Simulation summary

## WMoSe<sub>4</sub> [P-3m1]
PBE results
calculated minimum direct band gap: 1.319 eV
experiment: WMoSe4 (alloy, P63/mmc): smallest direct gap 1.6 eV (80 K, reflectance)

## Pb2SnGeS4, sheet
HSE06@PBE results
calculated minimum direct band gap: 1.658 eV

## PbSe, two-dimensional crystal
HSE06 results
calculated minimum direct band gap: 1.684 eV

## TiZrPb<sub>2</sub>O<sub>6</sub> [Pmm2], +1% biaxial strain in the (010) plane
PBE results
calculated minimum direct band gap: 2.370 eV

## ZrHfPb<sub>2</sub>O<sub>6</sub> [P4/mmm]
SCAN results
calculated minimum direct band gap: 2.752 eV

## β-Si<sub>3</sub>N<sub>4</sub>, +1% biaxial strain in the (0001) plane, other dimensions held
HSE06@PBE results
calculated minimum direct band gap: 6.046 eV
experiment: unstrained Si3N4 (cubic spinel, Fd-3m): band gap 4.8 eV (powder, soft X-ray absorption and emission spectroscopy)

## CdZn2S2Se [Imm2]
GLLB-SC results
calculated minimum direct band gap: 2.426 eV

## cubic ZrO<sub>2</sub> [Fm-3m]
r2SCAN results
calculated minimum direct band gap: 4.326 eV
experiment: ZrO2 (monoclinic, P21/c): smallest direct gap 5.3 eV (electron energy loss spectroscopy)

## ZnCd<sub>4</sub>Mg<sub>2</sub>S<sub>7</sub> [R-3m], +2% biaxial strain in the (0001) plane
HSE06 results
calculated minimum direct band gap: 1.581 eV

## KO<sub>4</sub>I [F-43m]
PBE results
calculated minimum direct band gap: 2.121 eV

## CdMgHF<sub>3</sub> [Cmcm], +1.5% biaxial strain in the (001) plane
PBEsol results
calculated minimum direct band gap: 4.402 eV

## LaBiAl2O6 [P-3m1]
PBE0@PBE results
calculated minimum direct band gap: 4.466 eV

## Zn<sub>2</sub>HgCdS<sub>4</sub> [Cm], at 6 GPa
r2SCAN results
calculated minimum direct band gap: 1.436 eV

## Zn<sub>2</sub>CdMgS<sub>4</sub> [P3m1], +2% biaxial strain in the (0001) plane
PBEsol+D3(BJ) results
calculated minimum direct band gap: 1.533 eV

## HgCdCs<sub>2</sub>F<sub>6</sub> [Fm-3m]
PBE results
calculated minimum direct band gap: 1.750 eV

## Ta<sub>2</sub>O<sub>5</sub> [Pmmn], at 3 GPa
HSE06@PBE results
calculated minimum direct band gap: 4.515 eV
experiment: Ta2O5 (Amm2) at ambient pressure: band gap 4.0 eV (powder, diffuse reflectance)

## 3R-WS<sub>2</sub>, -3.6% biaxial strain in the (0001) plane
GW (G0W0@PBEsol) results
calculated minimum direct band gap: 2.620 eV
experiment: unstrained WS2 (3R, R3m): smallest direct gap 2.06 eV (77 K, A exciton transition energy, exciton binding not added)

## CdP<sub>4</sub> [P2<sub>1</sub>/c], +2.25% uniaxial strain along [001], other dimensions held
PBE results
calculated minimum direct band gap: 0.659 eV
experiment: unstrained CdP4 (monoclinic, P21/c): band gap 1.0 eV

## Al<sub>2</sub>InAs<sub>3</sub> [P3m1], +2.4% uniaxial strain along [0001], other dimensions held
PBE0 results
calculated minimum direct band gap: 2.046 eV

## AlInAs<sub>2</sub> [P3m1], +3.6% uniaxial strain along [0001], other dimensions held
optB88-vdW results
calculated minimum direct band gap: 0.159 eV

## B1 RbCl
PBEsol results
calculated minimum direct band gap: 4.898 eV
experiment: band gap 8.2 eV (NaCl type)

## HgCd<sub>3</sub>Se<sub>3</sub>Te [P3m1]
HSE06 results
calculated minimum direct band gap: 0.515 eV

## dolomite-type CaB<sub>2</sub>SnO<sub>6</sub>, at 6 GPa
HSE06@PBE results
calculated minimum direct band gap: 6.482 eV

## hexagonal Ge2Sb2Te5 [P-3m1], -1.6% biaxial strain in the (0001) plane
HSE06@PBE results
calculated minimum direct band gap: 0.652 eV
experiment: unstrained Ge2Sb2Te5 (hexagonal, P-3m1): optical gap 0.5 eV

## Na<sub>2</sub>CO<sub>3</sub> [C2/m], +2% uniaxial strain along [001]
HSE06@PBE results
calculated minimum direct band gap: 5.863 eV

## Cu2InAlO4 [P-3m1]
HSEsol results
calculated minimum direct band gap: 3.270 eV

## WMo<sub>3</sub>Se<sub>8</sub> [Pmm2]
PBE0 results
calculated minimum direct band gap: 2.307 eV

## AlBN<sub>2</sub> [P3m1], -1.6% biaxial strain in the (0001) plane
GW (G0W0@PBEsol) results
calculated minimum direct band gap: 6.735 eV

## WZn<sub>6</sub>TeN<sub>8</sub> [Pm], +1.2% uniaxial strain along [001]
HSE06@PBE results
calculated minimum direct band gap: 2.649 eV

## ZrSSe, two-dimensional crystal, on the lattice of SnSSe
LDA (VWN) results
calculated minimum direct band gap: 0.624 eV

## layered α-AlLiO<sub>2</sub>
GW (G0W0@PBE) results
calculated minimum direct band gap: 9.363 eV

## TiHfLaNaO<sub>6</sub> [F-43m]
r2SCAN results
calculated minimum direct band gap: 2.907 eV